Simulation summary

| Compound | Symmetry | System | Method | Remark | Result | measured |
|---|---|---|---|---|---|---|
| tetragonal molybdenum cobalt nickel silicide MoCoNiSi6 | #107 | under biaxial strain of +1.5% in the (001) plane | PBE | - | strain normal to the (001) plane -1.450 % | - |
| orthorhombic copper aluminum germanide Cu6AlGe | #25 | - | PBE | - | density of states within about 0.2 eV of the Fermi level 0.278 states/eV per atom | - |
| rhombohedral Cd2SSe | #166 | at p = 0.5 GPa | PBEsol | - | volume 21 Å³/atom | - |
| cubic magnesium zinc oxide Mg3ZnO4 | #221 | -4.5% strain along [111], no Poisson relaxation | HSE06@PBE | - | computed band gap 4.3 eV | - |
| orthorhombic titanium molybdenum nitride Ti3MoN2 | #44 | +1.5% [001] uniaxial strain | PBEsol | - | volume 12 Å³/atom | - |
| trigonal Sb2AlP2As | #156 | - | MACE-MPA-0 (machine-learned potential) | doubtful: it relaxed to a cell whose proportions differ from the given one's by over 8%; without LO-TO splitting | highest zone-center phonon 379 cm-1 | - |
| tin bismuth indium telluride SnBiInTe4 | - | sheet, ε_biax = +0.75% in plane | PBE | doubtful | electron affinity 4.5 eV | - |
| β-Si3N4 | #176 | -1.6% [0001] uniaxial strain | SevenNet-l3i5 (machine-learned potential) | - | energy relative to the unstrained cell 4.038 meV/atom; uniaxial stress, positive in tension -7.703 GPa | - |
| monoclinic Si3Ge3N8 | #9 | sheared by +3.6% between the [001] and [010] axes | SevenNet-l3i5 (machine-learned potential) | - | energy relative to the unstrained cell 4.662 meV/atom; shear stress 3.558 GPa | - |
| InBN2 | Pmm2 | - | LAK | doubtful: it includes the strain energy of another functional's geometry | formation energy -0.1 eV/atom | - |
| PtNiSi4 | R-3m | - | MACE-MPA-0 (machine-learned potential) | - | volume 15 Å³/atom | - |
| cubic Re12Co12Al5 intermetallic | #217 | - | PBE | - | largest spin moment on one atom 0.740 μB | - |
| rock-salt SnSb | Fm-3m | -1% uniaxial strain along [001] | PBEsol | - | volume 28 Å³/atom | unstrained SnSb (Fm-3m): volume = 28.79 Å³/atom (diffraction) |
| rock-salt TaC | Fm-3m | - | PBE | - | formation energy -0.6 eV/atom | formation enthalpy = -144.1 kJ/mol, or -0.7467 eV/atom (compiled thermochemical value) |
| NiAs-type CrSb | P63/mmc | +1% uniaxial strain along [11-20] | r2SCAN | - | density of states within about 0.2 eV of the Fermi level 0.420 states/eV per atom; mean Fermi velocity 5.044 10⁵ m/s; spin polarisation near the Fermi level 71.03 %; largest spin moment on one atom 3.346 μB | unstrained CrSb (NiAs type, P63/mmc): ordered moment = 2.8 μB (for Cr, neutron diffraction) |
| rhombohedral yttrium lutetium scandium oxide YLu2ScO6 | #146 | biaxially strained by +1% in the (11-20) plane, cell otherwise fixed | r2SCAN | - | energy relative to the unstrained cell 2.022 meV/atom; mean in-plane stress, positive in tension 2.903 GPa | - |
| KSn2AsBr2 | P-6m2 | +2.4% shear strain between [0001] and [11-20] | PBEsol | without LO-TO splitting | highest zone-center phonon 162 cm-1 | - |
| Ga3ScO6 | R-3 | R-3 order with 50% unlike pairs | MACE-MPA-0+D3(BJ) (machine-learned potential) | - | volume 10 Å³/atom | - |
| monoclinic GeSi9C4 | #8 | under biaxial strain of +0.5% in the (100) plane | optB88-vdW | - | density of states within about 0.4 eV of the Fermi level 0.077 states/eV per atom | - |
| orthorhombic Ru3Co intermetallic | #25 | using the Ru3Pt cell parameters | PBEsol | - | magnetic moment 0.2 μB/atom | - |
| CuAu-ordered InGaSb2 | P-4m2 | - | PBE | - | lowest optical phonon at the zone centre (negative if imaginary) 43.21 cm⁻¹ | - |
| Ni2CoInBi | P3m1 | - | WC | - | density of states within about 0.2 eV of the Fermi level 1.305 states/eV per atom; spin polarisation near the Fermi level -63.51 %; largest spin moment on one atom 1.423 μB | - |
| NbW4 | Fmmm | -1% uniaxial strain along [010] | PBEsol | - | density of states within about 0.2 eV of the Fermi level 0.413 states/eV per atom; energy relative to the unstrained cell 1.819 meV/atom; uniaxial stress, positive in tension -3.593 GPa | - |
| monoclinic SiGe | #8 | - | PBEsol | - | computed band gap 0.4 eV | Si0.5Ge0.5 (alloy, amorphous): optical gap = 1.43 eV (film, hydrogenated a-Si,Ge:H, about 50 at.% Ge, magnetron sputtered, Tauc plot) |
| CdGeNSb | P3m1 | - | PBEsol | without LO-TO splitting | highest zone-center phonon 604 cm-1 | - |
| Ga3AlAs4 | P-4m2 | +2% biaxial strain in the (001) plane | PBEsol | - | energy relative to the unstrained cell 6.035 meV/atom; mean in-plane stress, positive in tension 2.080 GPa | - |
| orthorhombic LuTiNi11 intermetallic | #44 | - | PBE | - | lattice constant a 4.664 Å; lattice constant b 8.199 Å; lattice constant c 8.265 Å | - |
| hexagonal BaCl2 | - | -0.5% [11-20] uniaxial strain | LAK | - | hole mass (harmonic mean over directions) 1.206 m_e | - |
| orthorhombic lead titanium vanadium selenide Pb2TiVSe6 | #25 | - | LDA | - | formation energy -0.5 eV/atom | - |
| trigonal SnSi5C6 | #156 | under biaxial strain of -1.5% in the (0001) plane | PBE | - | volume 11 Å³/atom | - |
| spinel CdIn2O4 | #227 | under biaxial strain of +0.8% in the (001) plane | PET-MAD-S 1.6 (machine-learned potential) | - | volume 14 Å³/atom | unstrained CdIn2O4 (Fd-3m): volume = 13.75 Å³/atom (diffraction) |
| orthorhombic Ta5Nb intermetallic | #47 | - | PET-MAD-S 1.6 (machine-learned potential) | - | volume 18 Å³/atom | - |